VMo2N3 (P-3m1)
functional: r²SCAN
electronic DOS in a window of about ±0.4 eV centered on the Fermi energy: 0.454 states/eV per atom

ZrSi (Cmcm)
functional: GGA-PBE
electronic DOS in a window of about ±0.4 eV centered on the Fermi energy: 0.425 states/eV per atom

Ca2Cu6P5 (I4/mmm), -2% (001) biaxial strain
functional: PBE+D3(BJ)
electronic DOS in a window of about ±0.4 eV centered on the Fermi energy: 0.223 states/eV per atom

Fe3BiO8 (R-3m)
functional: GGA-PBE
remark: doubtful
electronic DOS in a window of about ±0.4 eV centered on the Fermi energy: 0.640 states/eV per atom
spin polarization near the Fermi level: -88.81 %

HfZr2N3 (P63/mmc)
functional: r²SCAN
electronic DOS in a window of about ±0.4 eV centered on the Fermi energy: 0.245 states/eV per atom

Fe5Si3 (P63/mcm), +2% biaxial strain in the (0001) plane, other dimensions held
functional: PW91
electronic DOS in a window of about ±0.4 eV centered on the Fermi energy: 0.926 states/eV per atom
spin polarization near the Fermi level: -46.50 %
maximum local spin moment: 1.824 Bohr magnetons
observed: unstrained Fe5Si3 (Mn5Si3 type, P63/mcm): ordered moment = 1.05 μB (for Fe, one of two inequivalent Fe sites)

TiRu3O8 (C2/m), uniaxial ε_[001] = -3%, ε_⊥ = 0
functional: r²SCAN
electronic DOS in a window of about ±0.4 eV centered on the Fermi energy: 0.603 states/eV per atom
strain-induced change in total energy: 9.885 meV/atom
uniaxial stress σ (positive in tension): -9.500 GPa

Co3NiSi8 (Cmmm)
functional: GGA-PBEsol
electronic DOS in a window of about ±0.4 eV centered on the Fermi energy: 0.281 states/eV per atom

In (Cmce)
functional: GGA-PBEsol
electronic DOS in a window of about ±0.4 eV centered on the Fermi energy: 0.296 states/eV per atom
Drude plasma energy ħω_p averaged over directions: 5.049 eV
direction-averaged ρλ: 22.97 10⁻¹⁶ Ω m²
observed: In (I4/mmm): plasma energy = 10.9 eV (unrestricted Drude plus two-Lorentz fit)

LiCu3In2 (P-3m1)
functional: r²SCAN
electronic DOS in a window of about ±0.4 eV centered on the Fermi energy: 0.359 states/eV per atom

Ge11C (Cm)
functional: revTPSS
electronic DOS in a window of about ±0.4 eV centered on the Fermi energy: 0.095 states/eV per atom

HfZrCrN3 (P3m1)
functional: r²SCAN
electronic DOS in a window of about ±0.4 eV centered on the Fermi energy: 0.292 states/eV per atom
maximum local spin moment: 2.581 Bohr magnetons

ScAuSi (P-6m2)
functional: GGA-PBEsol
remark: doubtful
electronic DOS in a window of about ±0.4 eV centered on the Fermi energy: 0.231 states/eV per atom

Pt3Ir5Si8 (Cm), constrained to the Pt3Ni5Si8 lattice
functional: LDA
electronic DOS in a window of about ±0.4 eV centered on the Fermi energy: 0.202 states/eV per atom

ordered Si2.5Ge0.5P4 (Pm), (010) in-plane biaxial strain of +3%, no out-of-plane cell relaxation
functional: GGA-PBE
electronic DOS in a window of about ±0.4 eV centered on the Fermi energy: 0.168 states/eV per atom
strain-induced change in total energy: 15.45 meV/atom
average in-plane stress (σ_xx + σ_yy)/2 (tensile > 0): 3.712 GPa

Cu12As4S13 (I-43m), +2% biaxial strain in the (001) plane, other dimensions held
functional: GGA-PBEsol
electronic DOS in a window of about ±0.4 eV centered on the Fermi energy: 0.349 states/eV per atom
strain-induced change in total energy: 6.131 meV/atom
average in-plane stress (σ_xx + σ_yy)/2 (tensile > 0): 2.937 GPa

ordered NbSe1.5Te0.5 (P3m1), 20% unlike-species pairs, P3m1 ordering
functional: r²SCAN+rVV10
electronic DOS in a window of about ±0.4 eV centered on the Fermi energy: 0.702 states/eV per atom

Co2Ru3Si10 (I4/mmm)
functional: GGA-PBE
electronic DOS in a window of about ±0.4 eV centered on the Fermi energy: 0.462 states/eV per atom

TiW2NbO8 (Pmmm), uniaxial strain ∥ [010]: +2%
functional: GGA-PBEsol
electronic DOS in a window of about ±0.4 eV centered on the Fermi energy: 0.469 states/eV per atom
strain-induced change in total energy: 6.527 meV/atom
uniaxial stress σ (positive in tension): 9.836 GPa

Au4In7Sn (P-43m)
functional: r²SCAN+D3(BJ)
electronic DOS in a window of about ±0.4 eV centered on the Fermi energy: 0.334 states/eV per atom

beta-Fe2PO5, uniaxial strain ∥ [001]: +0.8%
functional: r²SCAN
electronic DOS in a window of about ±0.4 eV centered on the Fermi energy: 0.136 states/eV per atom
maximum local spin moment: 3.899 Bohr magnetons
strain-induced change in total energy: 0.293 meV/atom
uniaxial stress σ (positive in tension): 1.270 GPa
observed: unstrained Fe2PO5 (Pnma): ordered moment = 4.22 μB (for Fe, the larger of two iron sites, at 12.1 K)

TaNbC (Pm)
functional: GGA-PBEsol
electronic DOS in a window of about ±0.4 eV centered on the Fermi energy: 0.391 states/eV per atom

Nb4C3Hf (P6_3/mmc), (0001) in-plane biaxial strain of +3%, no out-of-plane cell relaxation
functional: GGA-PBEsol
electronic DOS in a window of about ±0.4 eV centered on the Fermi energy: 0.638 states/eV per atom
strain-induced change in total energy: 38.58 meV/atom
average in-plane stress (σ_xx + σ_yy)/2 (tensile > 0): 14.97 GPa

ordered Ni2Ge0.75Si0.25 (Imm2)
functional: GGA-PBEsol
electronic DOS in a window of about ±0.4 eV centered on the Fermi energy: 0.531 states/eV per atom

CoCu7In4 (P-3m1)
functional: GGA-PBEsol
electronic DOS in a window of about ±0.4 eV centered on the Fermi energy: 0.385 states/eV per atom

Chevrel-phase BaMo6S8, (0001) in-plane biaxial strain of +1.6%, no out-of-plane cell relaxation
functional: GGA-PBEsol
remark: doubtful
electronic DOS in a window of about ±0.4 eV centered on the Fermi energy: 0.487 states/eV per atom

Co2Ir2NiCu3 (P1)
functional: LAK
electronic DOS in a window of about ±0.4 eV centered on the Fermi energy: 0.708 states/eV per atom
spin polarization near the Fermi level: -39.13 %
maximum local spin moment: 2.160 Bohr magnetons

Ga4Al2N5Sb (P3m1)
functional: GGA-PBE
electronic DOS in a window of about ±0.4 eV centered on the Fermi energy: 0.098 states/eV per atom

TaSbSe5 (Cmcm)
functional: GGA-PBE
electronic DOS in a window of about ±0.4 eV centered on the Fermi energy: 0.398 states/eV per atom

Hf2TaNbC4 (Imm2)
functional: GGA-PBE
electronic DOS in a window of about ±0.4 eV centered on the Fermi energy: 0.277 states/eV per atom

Nb3WCo12 (P4/mmm)
functional: revPBE
electronic DOS in a window of about ±0.4 eV centered on the Fermi energy: 0.989 states/eV per atom

spinel MgTi2O4, at 10 gigapascals
functional: GFN1-xTB (tight binding)
electronic DOS in a window of about ±0.4 eV centered on the Fermi energy: 0.862 states/eV per atom